With HSE06@PBE, we obtain for double perovskite LiLa2RuO6 (-2.25% biaxial strain in the (010) plane, other dimensions held) a maximum site-projected spin moment of 1.898 Bohr magnetons. Measurements on unstrained LiLa2RuO6 (P21/c) find an ordered moment of 2.2 μB (powder, for Ru, neutron diffraction).